DFT results

1. GaInBP₃ (P6₃mc), biaxial ε∥ = -2%, (0001) plane: PET-OMAD-S (machine-learned potential) energy relative to the unstrained cell 7.876 meV/atom, mean in-plane stress, positive in tension -3.456 GPa
2. Sn₃SeS (Cmcm): r2SCAN meta-GGA density 5.763 g/cm³, mean distance to the nearest neighbour 2.808 Å, lattice constant a 5.751 Å, lattice constant b 16.35 Å, lattice constant c 5.725 Å, mean distance from the Sn site to its first shell of neighbours 3.268 Å
3. RuPtO4 (Cmmm), +2.4% biaxial strain in the (001) plane: HSE06 hybrid DFT energy relative to the unstrained cell 16.55 meV/atom, mean in-plane stress, positive in tension 10.26 GPa
4. Ga₂Zn₂LaSr (P3̄m1): HSE06 hybrid DFT computed band gap 0.00 eV
5. PbSn₂SSeTe (I4mm): DFT (PBEsol) energy of mixing from Pb3SSeTe and Sn3SSeTe in the I4mm structure -11.48 meV/atom
6. Ba2Cu3S5 (Cmmm): MACE-MPA-0 (machine-learned potential) (remark: without LO-TO splitting) highest zone-center phonon frequency 338 cm⁻¹
7. Au₂MgF₈ (C2/m): DFT-LDA volume 12.9 Å³ per atom [expt.: Au2MgF8 (P21/c): volume = 14.02 Å³/atom (diffraction)]
8. Ca₂PCl (R3̄m): DFT-LDA lowest optical phonon at the zone centre (negative if imaginary) 112.3 cm⁻¹